DFT results

Crystal, Space group, System, Method, Remark, Result, experiment
ordered Cd0.25Hg0.75Se0.5Te0.5, R3m, "Va_{Hg}^× (next to 4 Se), 32-site supercell", HSE06, -, calculated largest energy gap near the Fermi level 0.423 eV; calculated E_gap (HOMO-LUMO) 0.000 eV, -
NaIn2GaF6, Fm-3m, "Al_{Ga}, site fraction 1/4", HSE06, -, calculated largest energy gap near the Fermi level 4.158 eV; calculated E_gap (HOMO-LUMO) 4.158 eV, -
K2NaBP2, C2/m, -, r2SCAN+rVV10, -, calculated largest energy gap near the Fermi level 2.108 eV; calculated E_gap (HOMO-LUMO) 2.108 eV, -
Ta2Co2AlSb, I-42d, "Va_{Co}^×, 24-site supercell", HSE06, -, calculated largest energy gap near the Fermi level 0.568 eV; calculated E_gap (HOMO-LUMO) 0.000 eV, -
YLu2TaO7, Cmcm, -, HSE06, -, calculated largest energy gap near the Fermi level 5.016 eV; calculated E_gap (HOMO-LUMO) 5.016 eV, -
Cs4Re6Se13, C2/c, "W_{Re} (site 2 of 3), site fraction 1/12", r2SCAN, -, calculated largest energy gap near the Fermi level 1.300 eV; calculated E_gap (HOMO-LUMO) 0.000 eV, -
BaAl2S4, P4/nbm, "Va_{Al}^× (site 1 of 2), 28-site supercell", PBE0-1/3, doubtful, calculated largest energy gap near the Fermi level 2.145 eV, "undoped BaAl2S4 (cubic, Pa-3): band gap = 4.1 eV"
SrZrGe2O7, C2, "Ga substituting for Ge, 1 in 6", LC-ωPBE, doubtful, calculated largest energy gap near the Fermi level 8.017 eV, -
ordered Cs0.5Rb0.5LaO2, P-6m2, "Va_{Cs}^×, 32-site supercell", HLE16, -, calculated largest energy gap near the Fermi level 2.496 eV; calculated E_gap (HOMO-LUMO) 0.000 eV, -
AlPS3Se, P1, "Cl substituting for S (site 2 of 3), 1 in 18", r2SCAN+D3(BJ)-ATM, -, calculated largest energy gap near the Fermi level 0.927 eV; calculated E_gap (HOMO-LUMO) 0.927 eV, -
CaIrO3-type MgGeO3, -, -, HSE06, -, calculated largest energy gap near the Fermi level 4.714 eV; calculated E_gap (HOMO-LUMO) 4.714 eV, "MgGeO3 (Pbca): optical gap = 5.68 eV (polycrystal, 295 K, diffuse reflectance)"
wolframite InTaO4, P2/c, "Nb substituting for Ta, 1 in 4", HSE06, -, calculated largest energy gap near the Fermi level 5.152 eV; calculated E_gap (HOMO-LUMO) 5.152 eV, -